First-principles data

chalcopyrite-type zinc tin antimonide, (001)-plane biaxial strain: +3.6%, cell clamped out of plane
functional: r2SCAN
mean distance to the closest neighbouring atom: 2.762 Å
shortest Sn–neighbor distance in the first coordination shell: 2.891 Å
largest Sn–ligand distance in the first coordination shell: 2.891 Å

rock-salt sodium fluoride
functional: HSE06+BSE
lowest direct exciton binding energy: 1.814 eV
lowest optically allowed excitonic transition energy: 6.821 eV
BSE refractive index at 589 nm: 1.416
observed: exciton binding energy 800 meV (Frenkel exciton), refractive index 1.326 (single crystal, visible)

YFe2Ga2C in P4/mmm, -3% (001) biaxial strain
functional: optB88-vdW
cell volume per atom: 13.2 Å3/atom

CsRbBr2F2 in I4mm, under 3 GPa pressure
functional: HSE06
calculated smallest direct gap: 3.945 eV

YAgTe2 in P-3m1
functional: LDA
elastic stiffness coefficient c44: 28.75 GPa
isotropic Poisson ratio (VRH): 0.322
longitudinal wave velocity of the polycrystalline aggregate: 3.762 km s⁻¹
polycrystalline transverse sound velocity: 1.928 km s⁻¹
Debye temperature ΘD from the average sound velocity: 215.2 K

RbKAg2Se2 in P-3m1
functional: optPBE-vdW
ΔHf: -0.75 eV per atom

CuScBiCrO6 in Cm
functional: r2SCAN
net spin moment: 0.30 Bohr magnetons per atom

BaPbSO6 in P312
functional: LDA
ΔHf: -1.68 eV per atom

Mg3RhGa2 in Immm
functional: MACE-MPA-0 (machine-learned potential)
remark: doubtful: it relaxed to a cell whose proportions differ from the given one's by over 8%
cell volume per atom: 18.3 Å3/atom

Hf2WRu in P4/mmm
functional: PBEsol
remark: without LO-TO splitting
highest Γ-point phonon frequency: 184 cm-1

LaPt5Al2 in I4/mmm
functional: HSE06
ΔHf: -1.16 eV per atom

gray selenium, -2.25% (10-10) biaxial strain
functional: HSE06+D3
calculated Eg: 2.08 eV
observed: unstrained Se (hexagonal selenium, P3121): band gap 1.8 eV (quoted experimental value)

TiGeP2O in Cc
functional: HSE06
calculated density: 3.150 g/cc
mean distance to the closest neighbouring atom: 1.984 Å
lattice constant a: 10.78 Å
c-axis length: 5.767 Å
β (conventional cell): 91.05 °
⟨dNN⟩ (P site, 3-fold coordination): 2.368 Å

Rh5Ni in P4/mmm
functional: HSE06
lowest optical-branch frequency at the BZ center (negative for an imaginary mode): 98.60 cm-1

Zr4CdSiC2 in P-6m2
functional: PBEsol
lowest optical-branch frequency at the BZ center (negative for an imaginary mode): 63.77 cm-1

Hf3InN in Pm-3m
functional: HSE06
remark: without LO-TO splitting
highest Γ-point phonon frequency: 442 cm-1

Ba3SSe2 in P-3m1
functional: HSE06
calculated smallest direct gap: 3.089 eV
hole effective mass mh* harmonically averaged over directions: 0.532 m_e

BaSrAuGa in R3m, on the lattice of BaSrIrGa
functional: PBEsol
phonon-limited basal-plane resistivity at 300 K: 108.3 uOhm cm
ρph(300 K) along c: 144.4 uOhm cm
dimensionless electron–phonon coupling λel-ph: 0.542
electronic mean free path at T = 300 K: 2.585 nm

K2CaH3F in Immm, (001)-plane biaxial strain: +1%, cell clamped out of plane
functional: HSE06
calculated smallest direct gap: 4.507 eV
total energy per atom referenced to zero strain: 0.857 meV per atom
mean biaxial stress (tension positive): 0.683 GPa

NbRuN2 in Pmc2_1
functional: r2SCAN
DOS near EF (about ±0.2 eV): 0.414 states/eV per atom

Sn2TiTe6 in C2/m
functional: r²SCAN+rVV10
DOS near EF (about ±0.2 eV): 0.422 states/eV per atom

MnGaSn in I4mm, using the MnAlSn cell parameters
functional: r2SCAN
remark: without LO-TO splitting
highest Γ-point phonon frequency: 260 cm-1

Sc4As3S in Cmmm, +2% biaxial strain in the (001) plane, other dimensions held
functional: r2SCAN
mean distance to the closest neighbouring atom: 2.733 Å
shortest Sc–neighbor distance in the first coordination shell: 2.728 Å
largest Sc–ligand distance in the first coordination shell: 2.767 Å

In3Sn2 in P-3m1
functional: MACE-MPA-0 (machine-learned potential)
remark: without LO-TO splitting
highest Γ-point phonon frequency: 108 cm-1